Simulation summary

Calculations on orthorhombic zinc monoantimonide in Pbca with LAK (remark: doubtful: it includes the strain energy of another functional's geometry) yield an E_f of -0.08 eV/atom. In the lab, ZnSb (Pbca) shows a formation enthalpy of -15.8 kJ/mol (298 K, drop solution calorimetry in liquid tin). Calculations on CdO in Fm-3m with AM05 (remark: doubtful: it includes the strain energy of another functional's geometry) yield an E_f of -0.96 eV/atom. In experiments on it, the formation enthalpy is -1.319 eV/atom (cubic, 293 K).